First-principles data

OsNiLa2O6 in #148 / r²SCAN / bulk modulus 182 GPa
GaSc4S3 in #139, pH: 7 / a Pourbaix diagram (r2SCAN, with tabulated energies of ions and oxides) / Pourbaix decomposition energy at pH 7 and 1.23 V 6.02 eV per atom / dissolved plus gaseous atom fraction on an O- and H-free basis (pH = 7, E = 1.23 V) 38 % / PBR based on oxygen-containing solid products (pH 7, 1.23 V) 1.0